Computed values

In experiments on GaAs0.6Sb0.4 (alloy, F-43m), the band gap is 0.95 eV (298 K, E0 transition; flash-evaporated films and bulk samples, optical measurement). According to PBE0, Ga5As3Sb2 (space group Cm) (-3.6% biaxial strain in the (001) plane) (remark: doubtful: the step to a band edge, which was taken from another method's bands, may not hold here) has a calculated band gap Eg of 1.56 eV.
Experiment gives Al0.5Ga1.5O3 (alloy, monoclinic beta, C2/m) a band gap of 5.15 eV (film, XPS energy loss onset). According to GW (G0W0@PBE), Ga3AlO6 (space group R3) has a calculated band gap Eg of 4.90 eV.
Measurements on unstrained WS2 (layer-type, P63/mmc) find a band gap of 1.35 eV. At the DFT (LDA) level, hexagonal tungsten disulfide (WS2) (space group P6_3/mmc) (+2.4% biaxial strain in the (0001) plane) shows a calculated band gap Eg of 0.72 eV.
At the DFT-PBE level, monoclinic CdGeSi2O7 (space group C2) (on the lattice of CdSnSi2O7) shows a calculated band gap Eg of 1.82 eV.
At the DFT (LDA) level, GeSnC2 (space group P-6m2) shows a calculated band gap Eg of 1.25 eV.
At the DFT-PBE level, nitratine (sodium nitrate) (space group R-3c) shows a calculated band gap Eg of 3.02 eV.
According to PBE0@PBE, hexagonal PbBPF10 (space group P-62m) (on the lattice of BaBPF10) has a calculated band gap Eg of 8.43 eV.
According to PBE+D3, monoclinic CuAu2TeS3I (space group Cm) (on the lattice of CuAg2TeS3I) has a calculated band gap Eg of 0.20 eV.
At the PBE0@PBE level, WMoS3Te (space group P3m1) (+3% biaxial strain in the (0001) plane, other dimensions held) (remark: doubtful: the step to a band edge, which was taken from another method's bands, may not hold here) shows a calculated band gap Eg of 1.18 eV.
According to HSE06@PBE, trigonal Ga8TeSe7 (space group P3m1) (-1.6% biaxial strain in the (0001) plane) has a calculated band gap Eg of 1.11 eV.
Experiment gives Cd0.5Zn0.5S0.5Se0.5 (wurtzite, P63mc) a band gap of 2.45 eV (film, 300 K, optical transmission). At the GW (G0W0@PBE) level, orthorhombic CdZnSeS (space group Pmm2) (-1% biaxial strain in the (001) plane) shows a calculated band gap Eg of 1.61 eV.
At the mBJ level, trigonal Li2SnO2 (space group P-3m1) shows a calculated band gap Eg of 1.29 eV.
Measurements on unstrained CdMnTe2 (alloy, F-43m) find a band gap of 2.1 eV (293 K, optical absorption edge). According to PBEsol0, monoclinic CdMnTe2 (space group Cm) (+1.5% biaxial strain in the (001) plane) (remark: doubtful: the step to a band edge, which was taken from another method's bands, may not hold here) has a calculated band gap Eg of 2.67 eV.
According to rSCAN, monoclinic AlInGa2Sb4 (space group Pm) has a calculated band gap Eg of 0.28 eV.
According to PW91, AsAlO3 (space group R3m) has a calculated band gap Eg of 3.73 eV.
At the PBE+D3(BJ) level, monoclinic HfTiI8 (space group P2) (-0.5% uniaxial strain along [100]) shows a calculated band gap Eg of 0.99 eV.
Experiment gives GaAs (cubic, F-43m) a band gap of 1.4 eV (298 K). According to HSE06@PBE, GaAs (space group R-3m) has a calculated band gap Eg of 0.73 eV.
According to DFT (LDA), orthorhombic CoNi2CuAl4 (space group Pmmm) has a calculated band gap Eg of 0.00 eV.
Experiment gives PbS (Fm-3m) a band gap of 0.42 eV (300 K). At the GW (G0W0@LDA) level, B1 lead(II) sulfide shows a calculated band gap Eg of 0.86 eV.
In the lab, InP (P63mc) shows a band gap of 1.42 eV (nanostructure, 300 K, photoluminescence). According to GW (G0W0@PBE), WZ indium phosphide has a calculated band gap Eg of 1.26 eV.
At the revPBE level, tetragonal Ba2NbSnO6 (space group P4/mmm) (+0.75% biaxial strain in the (001) plane) shows a calculated band gap Eg of 0.00 eV.
At the WC level, rhombohedral Sc2LaAlO6 (space group R3) (on the lattice of Sc2InAlO6) shows a calculated band gap Eg of 4.34 eV.
According to PBE+D3(BJ), rhombohedral Bi2Sb2Se3Te3 (space group R3m) (+2% uniaxial strain along [1-100]) has a calculated band gap Eg of 0.19 eV.
According to vdW-DF-cx, orthorhombic PbSi2CGe2 (space group Imm2) (on the lattice of SnSi2CGe2) has a calculated band gap Eg of 0.00 eV.
According to DFT-PBE, orthorhombic FePtPd (space group Imm2) (on the lattice of FePtNi) has a calculated band gap Eg of 0.00 eV.
At the DFT-PBE level, cubic PbMn3V4O12 (space group Im-3) shows a calculated band gap Eg of 0.00 eV.
In experiments on unstrained Ga0.5In0.5P (alloy, F-43m), the band gap is 1.98 eV. According to PBEsol+D3, chalcopyrite InGaP2 (space group I-42d) (+3% biaxial strain in the (001) plane) has a calculated band gap Eg of 0.75 eV.
As measured, unstrained Ba2ZrTiO6 (alloy, Pm-3m) has a band gap of 3.3 eV (diffuse reflectance). According to DFT-PBEsol, tetragonal Ba2ZrTiO6 (space group P4mm) (+1.5% biaxial strain in the (001) plane) has a calculated band gap Eg of 2.33 eV.
Experiment gives unstrained AgCl (Fm-3m) a band gap of 3.2 eV (indirect). At the DFT-r2SCAN level, AgCl (space group Fm-3m) (on the lattice of AgBr) shows a calculated band gap Eg of 1.47 eV.
According to DFT-HSE06, a 2D slab of AsSbSeTe2 has a calculated band gap Eg of 1.03 eV.
According to DFT-PBE, orthorhombic MoGeSi (space group Cmmm) (+1.2% uniaxial strain along [001]) has a calculated band gap Eg of 0.00 eV.
According to DFT-PBEsol, orthorhombic Pt3Zn3Sb2 (space group Pmm2) (at 4 GPa) has a calculated band gap Eg of 0.00 eV.